{"formula": "YbZn2", "sg": "Imma, no. 74", "xc": "r2SCAN", "compression modulus [GPa]": 60}
{"formula": "LuFe2Si2", "sg": "I4/mmm, no. 139", "xc": "r2SCAN", "net spin moment [μ_B/atom]": 0.99}
{"formula": "Ag5Cd3(001) slab", "sg": "C2/m, no. 12", "xc": "r2SCAN+rVV10", "specific surface energy [J m-2]": 1.21}
{"formula": "V3Se4", "sg": "C2/m, no. 12", "xc": "r2SCAN+rVV10", "net spin moment [μ_B/atom]": 0.00}
{"formula": "Ti4SiC2", "sg": "Cmcm", "case": "(130) surface", "xc": "r2SCAN+rVV10", "work function Φ [eV]": 4.22}
{"formula": "chalcopyrite AgAlTe2", "xc": "r2SCAN+rVV10, averaged at 300 K", "⟨mh*⟩ [mₑ]": 0.57}
{"formula": "Ba3In2O5F2", "sg": "I4/mmm", "xc": "derived from a search for surface states (r2SCAN)", "surface-to-bulk band gap ratio (semilocal DFT) [%]": 100}
{"formula": "ScNb2B6", "sg": "P6/mmm, no. 191", "xc": "r2SCAN+rVV10", "modulus of rigidity (G) [GPa]": 232, "elastic modulus [GPa]": 537}
{"formula": "BiSnSe2F", "sg": "P4/nmm, no. 129", "xc": "HSE06", "computed smallest direct band-gap energy Eg,dir [eV]": 1.21, "computed electronic band gap Eg with SOC included [eV]": 0.56}
{"formula": "Al2Te2Se", "sg": "Imm2, no. 44", "xc": "r2SCAN", "r2SCAN electronic dielectric constant": 6.44}
{"formula": "Cs2Te", "sg": "Fm-3m, no. 225", "xc": "G0W0@r2SCAN (with r2SCAN's spin-orbit coupling added)", "smallest direct bandgap in single-shot GW (G₀W₀) with spin–orbit effects [eV]": 3.75, "computed direct QP gap minus fundamental QP gap (G_0W_0, SOC included) [eV]": 0.42}
{"formula": "MoSi", "sg": "P4/nmm, no. 129", "xc": "r2SCAN", "compression modulus [GPa]": 234}
{"formula": "MgGa2SiN4", "sg": "I-42m, no. 121", "xc": "a calculation of effective masses (r2SCAN on HSE06's structure, without spin-orbit coupling)", "vertical energy spacing from the valence band edge to the next band below [eV]": 0.66}
{"formula": "Li3Cu13", "sg": "Amm2", "case": "(100) surface", "xc": "r2SCAN", "remark": "on the first side of (100), O next to Cu and Li, H to Cu", "kinetic barrier to dissociation of surface-bound H2O with the r2SCAN meta-GGA [eV]": 0.60, "adsorption energy ΔE_ads of H2O dissociated into neighboring fragments, calculated with r2SCAN [eV]": -1.38, "r2SCAN transition-state energy for H2O dissociation [eV]": -0.115}
{"formula": "K4ThO4", "sg": "P-421c, no. 114", "xc": "r2SCAN+rVV10", "net spin moment [μ_B/atom]": 0.00}
{"formula": "ScAsO3", "sg": "R3m, no. 160", "xc": "HSE06", "computed smallest direct band-gap energy Eg,dir [eV]": 5.83, "computed electronic band gap Eg with SOC included [eV]": 5.68, "crystallographic density Dx [g/cm³]": 3.83, "E_compound − E_competing phases [meV/atom]": 28}
{"formula": "Sr8Cu8ClF31", "sg": "Cm, no. 8", "xc": "r2SCAN+U", "crystallographic density Dx [g/cm³]": 4.42}
{"formula": "AgC3ON3", "sg": "Pbca, no. 61", "xc": "r2SCAN+rVV10", "crystallographic density Dx [g/cm³]": 2.99, "E_compound − E_competing phases [meV/atom]": 671, "cohesion energy [eV atom⁻¹]": 5.05}
{"formula": "Y4NS3", "sg": "I4/mmm, no. 139", "xc": "r2SCAN", "elongation of the Wulff shape": 1.07, "flatness of the equilibrium crystal shape": 1, "Wulff area fraction of the main facet family [%]": 63, "⟨γ⟩_Wulff [J m-2]": 0.69, "formation energy E_f of 5 nm NPs [eV atom⁻¹]": -1.965, "degree of sphericity of the equilibrium crystal habit": 0.82}
{"formula": "Ti7Bi", "sg": "Cmmm", "case": "no spin", "xc": "r2SCAN+rVV10", "E_form [eV atom⁻¹]": 0.00}
{"formula": "zinc-blende ZnS(110) slab", "xc": "HSE06, as a correction to r2SCAN+rVV10", "IP_HSE06 [eV]": 6.75, "hybrid-functional (HSE06) electron affinity at the most stable facet [eV]": 3.29, "measured": "ionisation energy = 7.5 eV ((110) face, photoemission), electron affinity = 3.8 eV ((110) face, photoemission ionisation energy minus band gap)"}
{"formula": "Ca2LaGe4(110) slab", "sg": "Immm, no. 71", "xc": "r2SCAN", "specific surface energy [J m-2]": 0.65}
{"formula": "CsYCdTe3", "sg": "Cmcm", "xc": "HSE06", "computed E_gap [eV]": 2.31}
{"formula": "alpha-SrSiO3", "sg": "C2/c, no. 15", "case": "neutral O vacancy, oxygen-rich environment", "xc": "r2SCAN0", "defect formation enthalpy ΔHf [eV]": 5.97}